DFT results

Task: estimate the HSE06 hybrid DFT result for Na4Li2O10S2 in I4/mmm, tetragonal.
Answer: computed energy band gap 5.25 eV

Q: What does HSE06+D3 give for InMgI3 in R-3, rhombohedral?
A: The computed energy band gap is 2.64 eV.

Q: What does HSE06 hybrid DFT give for AlMgBO4 in Pnma, orthorhombic?
A: The computed energy band gap is 8.25 eV.

Q: What does r²SCAN+rVV10 give for ZrTe4 in P4/mcc?
A: The computed energy band gap is 0.00 eV.

Task: estimate the r2SCAN meta-GGA result for delafossite RhAgO2.
Answer: computed energy band gap 0.86 eV
Experiment gives it a band gap of 1.7 eV (powder, diffuse reflectance).

Q: What does r²SCAN+rVV10 give for InAlP2 in I-42d?
A: The computed energy band gap is 1.93 eV.
When Al0.5In0.5P (alloy, F-43m) is measured, the smallest direct gap is 2.61 eV (film, 6e+17 carriers per cm³, p-type cladding layer in laser structure, photoreflectance).

Task: estimate the r2SCAN meta-GGA result for Hf2Ra2Si3O12 in P2_13, cubic (no spin).
Answer: computed energy band gap 5.11 eV

Task: estimate the HSE06 hybrid DFT result for Y8C3N12 in P2_1/m, monoclinic.
Answer: computed energy band gap 2.60 eV

Q: What does r²SCAN+rVV10 give for TlAl3B4O12 in R32, rhombohedral?
A: The computed energy band gap is 2.11 eV.

Q: What does HSE06 hybrid DFT give for Rb4AsCl3 in P2_1, monoclinic?
A: The computed energy band gap is 1.37 eV.

Q: What does DD-r²SCANH give for AlMgNd3S7 in P6_3, hexagonal (remark: 4f levels left out)?
A: The computed energy band gap is 3.89 eV.

Q: What does DFT (PBEsol) give for Co2CrTiSi2 in Pmn2_1, orthorhombic?
A: The computed energy band gap is 0.00 eV.

Task: estimate the r²SCAN+rVV10 result for AlSF7 in P-1, triclinic.
Answer: computed energy band gap 5.64 eV

Task: estimate the r²SCAN+U result for K2BaV2O16P4 in Cm, monoclinic.
Answer: computed energy band gap 2.57 eV

Task: estimate the DD-r²SCANH with spin-orbit coupling result for BaCaBe4N4 in P4/nbm.
Answer: computed energy band gap 3.29 eV

Q: What does HSE06 hybrid DFT give for MgAg2GeO4 in Pc, monoclinic?
A: The computed energy band gap is 2.16 eV.

Task: estimate the r2SCAN meta-GGA result for CdY7F23 in Pm, monoclinic.
Answer: computed energy band gap 6.89 eV

Task: estimate the HSE06 hybrid DFT result for AlMg7BiTe7 in R3m, rhombohedral.
Answer: computed energy band gap 1.52 eV

Q: What does HSE06 hybrid DFT give for Zn2Sr3As2S2 in R-3m, rhombohedral?
A: The computed energy band gap is 1.46 eV.

Q: What does r2SCAN meta-GGA give for InAl4P5 in Cmc21?
A: The computed energy band gap is 2.20 eV.

Task: estimate the DD-r²SCANH with spin-orbit coupling result for SrGa2O4 (strontium gallate) in P2_1, monoclinic.
Answer: computed energy band gap 6.47 eV
Experiment gives SrGa2O4 (phase not stated) an optical gap of 4.7 eV (optical absorption).

Task: estimate the HSE06 hybrid DFT result for HoLiTe2 in Fd-3m, cubic (remark: 4f levels left out).
Answer: computed energy band gap 1.52 eV

Task: estimate the HSE06 hybrid DFT result for ZnCu2GeTeS3 in Cm, monoclinic.
Answer: computed energy band gap 1.22 eV

Q: What does r2SCAN meta-GGA give for Ir7Ta in P-3m1, trigonal (no spin)?
A: The computed energy band gap is 0.00 eV.

Task: estimate the HSE06 hybrid DFT result for Sr3Li2B26 in Cmmm, orthorhombic.
Answer: computed energy band gap 0.90 eV

Task: estimate the HSE06 hybrid DFT result for Sn3AlNi4TaHf3 in P-42m, tetragonal.
Answer: computed energy band gap 0.64 eV

Task: estimate the HSE06+D3 result for Cd7Zn2OHSe2S6Cl in P2_1/m, monoclinic.
Answer: computed energy band gap 2.24 eV

Task: estimate the r2SCAN meta-GGA result for La3O8 in Cm, monoclinic.
Answer: computed energy band gap 0.47 eV

Q: What does r2SCAN meta-GGA give for Nb4Tl3O12 in R-3m, rhombohedral?
A: The computed energy band gap is 0.00 eV.

Q: What does HSE06 hybrid DFT give for TiPbO4 in I4_1md, tetragonal?
A: The computed energy band gap is 2.69 eV.

Q: What does HSE06+D3 give for AsSBr in P2_1/c, monoclinic?
A: The computed energy band gap is 2.75 eV.
When AsSBr (phase not stated) is measured, the optical gap is 2.67 eV (absorption edge).

Task: estimate the HSE06 hybrid DFT result for Sn2In2Zn3Sr6Se16 in I2_13, cubic.
Answer: computed energy band gap 2.59 eV